We ran DFT (LDA) on hexagonal LiBaBi (space group P6₃/mmc, No. 194) (remark: without LO-TO splitting) and found that its highest phonon wavenumber at q = 0 (without LO–TO splitting) is 328 1/cm.
We ran SevenNet-0 (machine-learned potential) on hexagonal TiMoCu₂ (space group P6̄m2, No. 187) (remark: without LO-TO splitting) and found that its highest phonon wavenumber at q = 0 (without LO–TO splitting) is 246 1/cm.
We ran DFT-r2SCAN on alpha-Ti (space group P63/mmc) (+3% biaxial strain in the (0001) plane) and found that its (ρλ)_ab is 11.83 10⁻¹⁶ Ω m², its out-of-plane (c-axis) ρλ product is 11.68 10⁻¹⁶ Ω m², its strain energy E_s is 19.92 meV atom⁻¹ and its average of the two in-plane principal stresses (tension taken as positive) is 5.843 GPa.
When zinc-blende InP (space group F-43m) (+1.2% uniaxial strain along [111]) is calculated with HSE03, the computed E_gap is 1.2 eV. Experiment gives unstrained InP (zincblende, F-43m) a band gap of 1.34 eV (300 K, direct).
When zinc-blende ZnSe (space group F-43m) is calculated with GW (G₀W₀@PBEsol), the computed E_gap is 2.3 eV. In experiments on it, the band gap is 2.67 eV (300 K, direct).
When rock-salt LaP (space group Fm-3m) is calculated with DFT-r2SCAN (remark: doubtful: the gap is so narrow that the bands may be crossed or inverted), the computed E_gap is 0.1 eV.
We ran PBE0 on rhombohedral LiScS₂ (space group R3̄m, No. 166) (uniaxial strain ε = +0.75% along [11̄00]) and found that its computed E_g^dir is 4.332 eV.
When antifluorite Li₂O (under biaxial strain of +1% in the (001) plane) is calculated with mBJ, the orientationally averaged effective hole mass (harmonic average) is 1.764 m0.
We ran PBE+D3(BJ) on tetragonal MgZn₂O₃ (space group I4̄m2, No. 119) (uniaxial strain ε = +4.5% along [001]) and found that its effective mass of electrons is 0.23 m0.
We ran PW91 on rock-salt TiN (space group Fm3̄m, No. 225) (under 3 GPa pressure) and found that its electronic density of states near the Fermi level (within about 0.2 eV) is 0.425 states/eV per atom, its average band velocity magnitude at E_F is 6.978 10⁵ m/s, its ħω_p (directional average) is 7.690 eV and its direction-averaged ρλ is 6.020 10⁻¹⁶ Ω m². In experiments on TiN (Fm-3m) at ambient pressure, the plasma energy is 7 eV.
When rhombohedral RbYS₂ (space group R3̄m, No. 166) is calculated with DFT-PBEsol, the elastic stiffness coefficient c33 is 83.52 GPa, the elastic stiffness coefficient c44 is 28.33 GPa, the Poisson's ratio (Hill) is 0.243, the aggregate compressional wave velocity V_P is 4.764 km s⁻¹, the polycrystalline transverse sound velocity is 2.774 km s⁻¹ and the Θ_D (elastic) is 307.6 K.
We ran EAM (force field) on MoTaW2 (space group P4mm) and found that its K_0 is 261 GPa.
When Ta2RuCu (space group I4/mmm) is calculated with DFT (LDA), the computed E_gap is 0.0 eV.
When hcp Zn (space group P63/mmc) (+1.5% biaxial strain in the (11-20) plane) is calculated with DFT-PBEsol, the average volume per atom is 15 Å³/atom. Experimentally, unstrained Zn (P63/mmc) has a volume of 15.21 Å³/atom (diffraction).
When WC-type NbN (space group P-6m2) is calculated with LDA (VWN), the computed E_gap is 0.0 eV. As measured, NbN (Fm-3m) has a band gap of 0 eV (a metal, no gap).
When β-brass (CuZn) (space group Pm3̄m, No. 221) (+2% biaxial (111) strain at constant perpendicular cell length) is calculated with DFT-r2SCAN, the (ρλ)_ab is 7.196 10⁻¹⁶ Ω m² and the out-of-plane (c-axis) ρλ product is 7.136 10⁻¹⁶ Ω m².
We ran DFT-PBEsol on BaMg2 (space group P63/mmc) and found that its cell length a is 6.553 Å, its c-axis lattice parameter is 10.44 Å, its D_calc is 3.180 g/cc and its mean nearest-neighbour distance is 3.376 Å. Experiment gives it a = 6.663 Å (MgZn2 type (C14)).
When TaNbN (space group P4/nmm) is calculated with DFT-PBE, the computed E_gap is 0.0 eV.
We ran DFT-PBE on W3Mo2 (space group R-3m) and found that its computed E_gap is 0.0 eV.
We ran WC on AlB2-type TaB₂ (space group P6/mmm, No. 191) (-3% biaxial (112̄0) strain at constant perpendicular cell length) and found that its computed E_gap is 0.0 eV. In experiments on unstrained TaB2 (P6/mmm), the band gap is 0 eV (metallic, no gap).
We ran GFN1-xTB (tight binding) on 3C-SiC (space group F4̄3m, No. 216) (uniaxial strain ε = +3% along [111]) and found that its computed E_gap is 1.9 eV. As measured, unstrained SiC (β (cubic, 3C), F-43m) has a band gap of 2.3 eV.
We ran DFT-PBE on trigonal Mo₂TaC₂N (space group P3̄m1, No. 164) and found that its average volume per atom is 11 Å³/atom.
We ran DFT-PBE on rhombohedral Ni₃S₂ (space group R32, No. 155) and found that its electronic density of states near the Fermi level (within about 0.2 eV) is 0.388 states/eV per atom.
We ran DFT (LDA) on AuInBi (space group P4/nmm) (remark: doubtful: it includes the strain energy of another functional's geometry) and found that its E_f is -0.1 eV/atom.
When rhombohedral In₃AlN₄ (space group R3̄m, No. 166) is calculated with WC (remark: doubtful), the orientationally averaged effective hole mass (harmonic average) is 0.627 m0.
We ran r²SCAN+rVV10 on hexagonal BAs (space group P6̄m2, No. 187) and found that its average volume per atom is 19 Å³/atom. Experimentally, BAs (F-43m) has a volume of 13.63 Å³/atom (diffraction).
We ran DFT-PBEsol on half-Heusler TiCoSb (space group F4̄3m, No. 216) (under biaxial strain of +1.2% in the (001) plane) and found that its D_calc is 7.586 g/cc, its mean nearest-neighbour distance is 2.533 Å, its shortest bond length from Sb to its first coordination sphere is 2.533 Å, its longest Sb–X distance (X = first-shell neighbor) is 2.533 Å and its strain component in the direction normal to (001) is -0.744 %.
We ran HSE06@PBE on orthorhombic Hf₃GeO₈ (space group Immm, No. 71) and found that its computed E_gap is 4.1 eV.
We ran DFT-PBEsol on hexagonal CaCuN (space group P6₃/mmc, No. 194) and found that its G_Hill is 52.91 GPa, its E_VRH is 136.6 GPa, its elastic stiffness coefficient c11 is 208.5 GPa, its elastic stiffness coefficient c12 is 114.3 GPa, its elastic stiffness coefficient c13 is 53.97 GPa and its elastic stiffness coefficient c33 is 150.2 GPa.
We ran DFT-PBEsol on hexagonal Ru₃Rh (space group P6̄m2, No. 187) and found that its frequency of the lowest Γ-point optical mode (negative values denote imaginary frequencies) is 129.7 1/cm, its ρ_ph(300 K) in the ab plane is 7.620 micro-ohm cm, its phonon-limited electrical resistivity ρ_c at 300 K is 10.50 micro-ohm cm, its electron-phonon mass enhancement parameter λ is 0.412 and its electron mean free path at 300 K is 7.347 nm.
We ran DFT-PBEsol on tetragonal GaAlP₂ (space group P4̄m2, No. 115) (remark: without LO-TO splitting) and found that its highest phonon wavenumber at q = 0 (without LO–TO splitting) is 434 1/cm.
When hcp Os is calculated with MACE-MPA-0 (machine-learned potential), the average volume per atom is 14 Å³/atom. As measured, Os (P63/mmc) has a volume of 13.99 Å³/atom (diffraction).